ErMn2Ge2 (I4/mmm): calculated and measured properties

Lattice constant c: calculated: DFT-PBEsol 10.65 Å | measured: 10.791 Å (293 K, powder diffraction)
Lattice constant a: calculated: DFT-PBEsol 3.886 Å | measured: 3.965 Å (polycrystal, 300 K, powder X-ray diffraction); 3.948 Å (293 K, powder diffraction); 3.973 Å (ThCr2Si2 type, powder, X-ray diffraction)